Simulation summary

According to HSE06, eitelite C2MgNa2O6 has a theoretical minimum vertical gap between the valence and conduction bands of 6.71 eV, a D_calc of 2.73 g cm⁻³ and a decomposition energy (negative if stable) of -10 meV atom⁻¹. In experiments on C2MgNa2O6 (R-3), the density is 2.729 g/cm³ (288 K).
According to r2SCAN, BFe3Mn3Si2 (P-62m) has a modulus of rigidity (G) of 103 GPa and a tensile modulus of 253 GPa.
According to r2SCAN+rVV10, TiAgAu2P5 (Pm) has a D_calc of 7.53 g cm⁻³, a decomposition energy (negative if stable) of 119 meV atom⁻¹, a cohesion energy of 3.98 eV atom⁻¹ and a N(EF) of 0.26 per eV per atom.
According to r2SCAN, CaS3V2 (R-3c) has a largest site-resolved magnetic moment of 2.35 Bohr magnetons, a spontaneous magnetization of 0.00 T and a FM stabilisation energy against the most favourable competing order of -139 meV per magnetic atom.
According to r2SCAN, the (211) surface of Ni2VGa (Fm-3m) (no spin) has a work function of 4.4 eV.
At the r2SCAN level, NiPtSi2 (P21/m) shows a D_calc of 9.51 g cm⁻³, a decomposition energy (negative if stable) of -7 meV atom⁻¹, a cohesion energy of 5.51 eV atom⁻¹ and a N(EF) of 0.34 per eV per atom.
At the PBEsol level, MnNbP (Pnma) shows a D_calc of 7.76 g cm⁻³, a decomposition energy (negative if stable) of -49 meV atom⁻¹ and a N(EF) of 0.72 per eV per atom.
According to r2SCAN, the (31-1) surface of BeSnAsP (Cc) has an E_surf of 0.9 J/m².
At the PBEsol level, CCoMg (P4/nmm) shows an E_f of 0.2 eV atom⁻¹.
At the r2SCAN+U level, Br2CoFLi (C2/m) shows an E_f of -1.7 eV atom⁻¹.
According to r2SCAN+rVV10, Bi3InTe6 (P21/c) (no spin) has a D_calc of 7.04 g cm⁻³ and a cohesion energy of 2.83 eV atom⁻¹.
At the r2SCAN+U level, MnMo2O4 (Fd-3m) shows a bulk modulus K of 156 GPa.
At the r2SCAN+rVV10 level, the (001) surface of LuMnAsTe (P4/nmm) shows an E_surf of 0.5 J/m².
According to r2SCAN, N6Ta3Ti (C2/m) has an average volume per atom of 12 Å³/atom.
At the r2SCAN level, Ag2CrNi (P4mm) shows an E_f of 0.1 eV atom⁻¹.
At the r2SCAN+U level, B-V2O5 (C2/c) shows a theoretical minimum vertical gap between the valence and conduction bands of 1.84 eV. Measurements on V2O5 (Pmmn) find a smallest direct gap of 2.3 eV (powder, diffuse reflectance).
According to r2SCAN+rVV10, titanium sesquisulfide (Cmc2_1) has an average volume per atom of 17 Å³/atom.
At the r2SCAN+U+rVV10 level, Mn2WO7 (P21/c) shows an E_f of -1.9 eV atom⁻¹.
According to r2SCAN, V2PdAu2 (C2/m) has an E_f of -0.1 eV atom⁻¹.
At the r2SCAN+U level, CuFeSc2O5 (P63/mmc) shows a D_calc of 4.44 g cm⁻³ and a decomposition energy (negative if stable) of 24 meV atom⁻¹.
At the r2SCAN level, CrCu3W2 (P4mm) shows an average volume per atom of 14 Å³/atom.
According to r2SCAN+rVV10, selenium disulfide (C2) has a magnetic moment of 0.0 μB per atom.
According to r2SCAN+U, Cr2Cu2GeO6 (C2/m) has an E_f of -1.7 eV atom⁻¹.
According to r2SCAN+rVV10, ScIrSbTe5 (P21/m) has a magnetic moment of 0.0 μB per atom.
At the r2SCAN level, CoSi2Ta (Immm) shows a magnetic moment of 0.0 μB per atom.
At the r2SCAN+rVV10 level, the (01-12) face of Fe9Ge4Mn4Nb4Os3 (R3) shows an E_surf of 2.6 J/m².
According to r2SCAN+rVV10, SrPb2 (P-3m1) has a D_calc of 8.11 g cm⁻³, a decomposition energy (negative if stable) of 39 meV atom⁻¹ and a cohesion energy of 3.23 eV atom⁻¹.
According to r2SCAN+rVV10, lanthanum sesquitelluride (Pnma) (spin polarisation off) has a cohesion energy of 5.08 eV atom⁻¹. In experiments on La2Te3 (I-43d), the cohesive energy is 4.76 eV per atom (heats of formation).
According to HSE06, KYS2 (I41/amd) has a theoretical energy gap of 3.0 eV. Measurements on KYS2 (R-3m) find a band gap of 4.01 eV (doped, band edge in photoluminescence excitation).
According to r2SCAN, Hf4NiB (P-6) has an E_f of -0.2 eV atom⁻¹.
According to r2SCAN+rVV10, Cr2Se3 (C2/c) (remark: the magnetic order is undecided) has a magnetic moment of 1.2 μB per atom.
According to r2SCAN+rVV10, Ru2Te6Ti (Pnnm) (spin polarisation off) has an average volume per atom of 25 Å³/atom.